Simulation summary

According to r2SCAN+rVV10, TiPdAs (P-62m) has a net moment of 0.00 μB/atom.
At the DFT-r2SCAN level, Zn2HfTiN4(101) (Pc) (remark: may be polar) shows a surface energy of 1.88 J/m2.
According to DFT-r2SCAN, Ag2PdO3 (C2/m) has a density of 7.85 g/cm³, an energy above competing phases of 9 meV/atom and a cohesive energy of 3.38 eV/atom.
At the r2SCAN+rVV10 level, TmS2 (P4/nmm) (remark: 4f moments left out) shows a net moment of 0.00 μB/atom.
According to r2SCAN+rVV10, Sm2Hg2W3O12(SO4) (P1) has an energy of formation of -2.31 eV/atom.
At the PBE0 level, HfO2 (I4/m) shows an energy of formation of -3.53 eV/atom. As measured, HfO2 (phase not stated) has a formation enthalpy of -266 kcal/mol (298 K).
According to DFT-r2SCAN, Y4GaSe3(001) (I4/mmm) has a surface energy of 0.72 J/m2.
According to DFT-r2SCAN, TiMo3N4 (Fmm2) has an energy of formation of -0.86 eV/atom.
At the DFT-HSE06 level, GaP (Cm) shows a calculated least direct gap of 1.89 eV. Measurements on GaP (F-43m) find a smallest direct gap of 2.78 eV (298 K, at zone centre).
At the r2SCAN, from the optical spectrum level, BaAg2 (P6/mmm) shows a plasma energy of the free electrons of 4.07 eV.
According to DFT-r2SCAN, LaCo3O6 (C2/m) has a shear modulus of 79 GPa and a Young's modulus of 204 GPa.
At the DFT-r2SCAN level, PdSnSe (Pca21) shows a density of 7.97 g/cm³, an energy above competing phases of -44 meV/atom, a cohesive energy of 3.82 eV/atom and a states at Fermi level of 0.05 per eV per atom.
According to DFT-HSE06, MgCdSb4 (C2) has a calculated band gap of 0.62 eV.
According to HSEsol, KYSnS4 (P21/c) has a calculated least direct gap of 2.00 eV, a calculated band gap with spin-orbit coupling of 1.99 eV, a density of 3.81 g/cm³ and an energy above competing phases of 46 meV/atom.
At the DFT-r2SCAN level, YB2C4 (Cmmm) (spin-orbit: if heavy) shows a phonon-limited resistivity at 300 K along the best direction in r2SCAN, with any correction for spin-orbit coupling of 12.75 μΩ cm, a ratio of the highest to the lowest resistivity by direction in r2SCAN, with any correction for spin-orbit coupling of 1.10, a phonon-limited resistivity at 77 K by Ziman's formula in r2SCAN, with any correction for spin-orbit coupling of 1.13 μΩ cm, a rise of the phonon-limited resistivity with temperature at 300 K in r2SCAN, with any correction for spin-orbit coupling of 0.493 % per K, a Drude lifetime of the electrons at 300 K in r2SCAN, with any correction for spin-orbit coupling of 19.9 fs and a plasma energy in r2SCAN, with any correction for spin-orbit coupling of 4.32 eV.
At the DFT-r2SCAN level, the (111) surface of CaPb5 (Cmmm) shows a surface energy of 0.40 J/m2.
At the DFT-r2SCAN level, VO2F (Cc) (remark: without LO-TO splitting) shows a top optical phonon of 1021 cm-1.
At the Boltzmann equation in r2SCAN level, CdSbP (P4122) (temperature: 300) shows a mean lattice thermal conductivity at 300 K by the Boltzmann equation in r2SCAN of 2.25 W/(m K), a lattice thermal conductivity in its worst direction at 300 K by the Boltzmann equation in r2SCAN of 1.72 W/(m K), a ratio of the best direction's lattice thermal conductivity to the worst's at 300 K by the Boltzmann equation in r2SCAN of 1.92, a mean width of the phonons, as a share of their frequency, at 300 K by the Boltzmann equation in r2SCAN of 2.87 % and a share of the lattice thermal conductivity that is tunnelling between modes at 300 K by the Boltzmann equation in r2SCAN of 4.97 %.
According to G0W0 from r2SCAN, BiWSe2 (P-6m2) has a lifetime of electrons at 2 eV by G0W0 of 18.5 fs, an inelastic mean free path of electrons at 2 eV by G0W0 of 6.1 nm, an inelastic mean free path of electrons at 5 eV by G0W0 of 1.8 nm, a lifetime of holes at 2 eV by G0W0 of 11.3 fs and an inelastic mean free path of holes at 2 eV by G0W0 of 5.2 nm.
At the r2SCAN+rVV10 level, KNaGa2Sb8 (Pmn21) (temperature: 300) shows a lattice thermal conductivity in its best direction at 300 K by the Boltzmann equation in r2SCAN of 1.59 W/(m K), a mean lattice thermal conductivity with one isotope of each element at 300 K by the Boltzmann equation in r2SCAN of 0.79 W/(m K), a share of the heat-carrying phonons' scattering that is by four-phonon collisions at 300 K by the Boltzmann equation in r2SCAN of 19.2 %, a free path beyond which half of the heat is carried at 300 K by the Boltzmann equation in r2SCAN of 9.7 nm, a lattice thermal conductivity along a at 300 K by the Boltzmann equation in r2SCAN of 1.59 W/(m K) and a lattice thermal conductivity along b at 300 K by the Boltzmann equation in r2SCAN of 0.37 W/(m K).
According to r2SCAN+rVV10, Zn4SbAsI2 (I-42m) has a density of 5.20 g/cm³, an energy above competing phases of 37 meV/atom and a cohesive energy of 2.22 eV/atom.
According to DFT-r2SCAN, Y7Ac8ScO24 (P-1) has a density of 7.56 g/cm³, an energy above competing phases of 7 meV/atom and a cohesive energy of 6.98 eV/atom.
According to DFT-r2SCAN, the (010) surface of Y3Ni3InSb2 (Imm2) (no spin) has a surface energy of 1.14 J/m2.
At the DFT-r2SCAN level, OsAl2 (I4/mmm) shows an energy of formation of -0.63 eV/atom.
At the perturbation theory (r2SCAN) level, In2Se3 (P21) (temperature: 600, bands: hse06, carriers: electrons, doping: 19) shows an electronic permittivity, as AMSET was given it of 8.5.
According to DFT-r2SCAN, Cs2Al2OSe3 (P-1) has an energy of formation of -1.71 eV/atom.
At the r2SCANh level, Sr2LaGaV2O9 (C2) (remark: the magnetic order is undecided) shows a largest atomic moment of 0.76 μB, a magnetisation of 0.14 T and a lead of parallel spins over the best other order of 0.0 meV per magnetic atom.
According to DFT-r2SCAN, SrIrO3(110) (Cmcm) has a work function of 4.22 eV. Experiment gives SrIrO3 (orthorhombic perovskite, Pnma) a work function of 5.3 eV (film, XPS secondary electron cut-off).
According to DFT-r2SCAN, AgGeAsSe3 (Cc) has a density of 5.57 g/cm³, an energy above competing phases of 58 meV/atom and a cohesive energy of 3.03 eV/atom.
At the DFT-HSE06 level, LaZnSbO (P4/nmm) shows a net moment of 0.00 μB/atom.
At the DFT-r2SCAN level, AlTi2AsO8(201) (C222) shows a surface energy of 1.12 J/m2.
According to DFT-r2SCAN, KErO2 (R-3m) (remark: 4f moments left out) has a net moment of 0.00 μB/atom.